DFT-PBEsol gives chalcopyrite CdGeAs2 (remark: without LO-TO splitting) a top zone-centre optical mode of 258 cm-1. As measured, it has a highest zone-centre phonon of 274 cm⁻¹ (at room temperature, by Raman scattering, on a slice of an ingot).
DFT-PBEsol predicts that CdAs2O6 (#162) (remark: without LO-TO splitting) has a top zone-centre optical mode of 720 cm-1.
DFT-PBEsol gives RbO3Cl (#160) (remark: without LO-TO splitting) a top zone-centre optical mode of 898 cm-1.
DFT-PBEsol predicts that Cs2PtC2 (P-3m1) (remark: without LO-TO splitting) has a top zone-centre optical mode of 1797 cm-1. Measurements on it find a highest zone-centre phonon of 1835 cm⁻¹ (powder, Raman).
PET-OMAD-S (machine-learned potential) predicts that TiSiC2 (P3m1) (remark: without LO-TO splitting) has a top zone-centre optical mode of 727 cm-1.
DFT-PBEsol gives CaBGeH (#156) (remark: without LO-TO splitting) a top zone-centre optical mode of 1944 cm-1.
DFT-PBEsol gives rock-salt LiF (biaxial ε∥ = +1%, (111) plane) (remark: without LO-TO splitting) a top zone-centre optical mode of 301 cm-1. Measurements on unstrained LiF (Fm-3m) find a highest zone-centre phonon of 305.2 cm⁻¹.
DFT-PBEsol gives BaCu2Se2 (I4/mmm) (-1.5% biaxial strain in the (001) plane) (remark: without LO-TO splitting) a top zone-centre optical mode of 187 cm-1.
PET-OMAD-S (machine-learned potential) gives tetragonal LaOCl (P4/nmm) (remark: without LO-TO splitting) a top zone-centre optical mode of 387 cm-1.
EAM (force field) predicts that PtAg3 (Pmmm) (remark: without LO-TO splitting) has a top zone-centre optical mode of 190 cm-1.
DFT-PBEsol gives sudburyite (PdSb) (P63/mmc) (remark: without LO-TO splitting) a top zone-centre optical mode of 206 cm-1.
DFT-PBEsol predicts that CdP2O6 (P-31m) (remark: without LO-TO splitting) has a top zone-centre optical mode of 879 cm-1.